DFT results

According to HSE, TiBr2 (space group P-3m1) (remark: in its own antiferromagnetic order) has a magnetization M of 0.00 μB/atom.
At the BEEF-vdW level, perovskite YTiO₃ shows a ΔH_f of -3.24 eV/atom.
According to DD-r²SCANH with spin-orbit coupling, δ-yttrium sulfide (space group P2₁/m, monoclinic) (structure from r2SCAN relaxation) has a theoretical VBM–CBM gap of 2.84 eV. Experiment gives it a band gap of 2.58 eV (monoclinic).
According to GGA-PBE, LiInS2 (space group Pna21) has a volume per atom of 23.4 Å³/atom. In the lab, LiInS2 (Pna21) shows a volume of 22.43 Å³/atom (diffraction).
According to GGA-PBEsol, TiB (space group Pnma) has a unit-cell edge length a of 6.058 angstrom, a length of lattice vector b of 3.033 angstrom and a unit-cell edge length c of 4.527 angstrom. Experimentally, it has a = 6.12, b = 3.06, c = 4.56 Å (diffraction, on the paper's own axes).
At the GGA-PBE level, orthorhombic CaCl2 (space group Pnnm) shows a ΔH_f of -2.45 eV/atom. When it is measured, the formation enthalpy is -190 kcal/mol.
According to revTPSS, double perovskite cesium sodium bismuth chloride has a theoretical VBM–CBM gap of 3.90 eV. In experiments on Cs2NaBiCl6 (Fm-3m), the optical gap is 3.1 eV (powder, diffuse reflectance).
At the r²SCAN+rVV10 level, RbPb₂Cl₅ (space group P2₁/c, monoclinic) shows a unit-cell edge length a of 8.969 angstrom, a length of lattice vector b of 7.933 angstrom, a unit-cell edge length c of 12.452 angstrom and a crystallographic angle β of 90.12 deg.